compound	symmetry	functional	calculated VBM–CBM gap [eV]	observed
SrPb₂F₆	Immm	DD-RSH-CAM with spin-orbit coupling	7.56	-
CaAuIn2	Cmcm	r2SCAN	0.00	band gap = 0 eV (metallic, no gap)
BiSI	P3m1	G0W0 with spin-orbit coupling	1.44	BiSI (Pnma): optical gap = 1.56 eV (light polarised E parallel to c)
bastnäsite-(Y) (Y(CO₃)F)	-	GW (G0W0@r²SCAN)	8.11	-
RbBaLaTi3O9	Cm	HSE06	3.20	-
Tl₂Hg₃S₄	C2/c	DD-RSH-CAM with spin-orbit coupling	2.37	optical gap = 2.05 eV (at an unstated temperature)
LuIrSi	Pnma	r2SCAN	0.00	-
NiAs-type TiSe	-	r2SCAN	0.00	-